Computed values

Crystal	Symmetry	Case	expt.	Theory	Remark	Result
gallium aluminum nitride Ga2Al3N5	R3m	-1.2% biaxial strain in the (0001) plane	Al0.6Ga0.4N (alloy, wurtzite, P63mc): band gap = 4.72 eV (film, 295 K, optical transmission)	DFT-HSE06	-	calculated smallest direct gap 4.286 eV
NbZr2C	Cmcm	+3% biaxial strain in the (010) plane	-	DFT-r2SCAN	-	volume 17.4 Å³ per atom
zinc selenide ZnSe	-	-	volume = 22.55 Å³/atom (diffraction)	PET-OMAD-S (machine-learned potential)	-	volume 22.4 Å³ per atom
Li2Sc2STe3	C2	-	-	r2SCAN+D3(BJ)-ATM	doubtful	hole mass (harmonic mean over directions) 2.181 m_e